crystal; space group; system; functional; remark; result; observed
tetragonal Y2Ga; I4/mcm; -; DFT-PBEsol; -; lowest zone-center optical phonon frequency (negative if imaginary) -61.09 cm-1; -
Na2InSbI5Br; P1; -; DFT-PBEsol; -; "harmonic mean of the directional hole effective masses 0.248 m0; VRH shear modulus G 4.74 GPa; Hill-averaged Young's modulus 12.86 GPa; frequency of the highest optical mode at Γ in the computed cell 155.0 cm-1; energy relative to the composition-weighted average of Na2InSbI6 and Na2InSbBr6 in their R3 forms 3.931 meV atom⁻¹; Poisson's ratio (Voigt–Reuss–Hill average) 0.356"; -
rhombohedral RaPdF6; R-3m; -; DFT-r2SCAN; -; enthalpy of formation -2.60 eV/atom; -
tetragonal CaRhN; P4/mmm; -; optB86b-vdW; -; D(E) averaged from about 0.4 eV below to about 0.4 eV above EF 0.482 states/eV per atom; -
Ga5P3Sb2; I-4m2; -; mTASK; -; calculated bandgap 1.21 eV; -
hexagonal lithium monoboride (LiB); P63/mmc; -; DFT-r2SCAN; doubtful; lowest zone-center optical phonon frequency (negative if imaginary) 101.2 cm-1; -
trigonal Pd2In2Sn; P-3m1; -; DFT-HSE06; doubtful: it includes the strain energy of another functional's geometry; enthalpy of formation -0.59 eV/atom; -
Ba4Au; Pm-3m; -; vdW-DF-C09; -; atomic volume 49.1 A^3/atom; -
rhombohedral Sn7SSe5Te; R3m; on the lattice of Ge7SSe5Te; HISS; -; calculated bandgap 0.00 eV; -
Ba3Lu4O9; R32; -1% biaxial strain in the (0001) plane; DFT-PBEsol; -; atomic volume 15.6 A^3/atom; unstrained Ba3Lu4O9 (R3): volume = 16.24 Å³/atom (diffraction)
tetragonal V4NiZn; P4/mmm; -; r2SCAN+rVV10; -; D(E) averaged from about 0.4 eV below to about 0.4 eV above EF 0.857 states/eV per atom; -
trigonal InB5Sb6; P3m1; -; r2SCAN+SOC; -; atomic volume 21.0 A^3/atom; -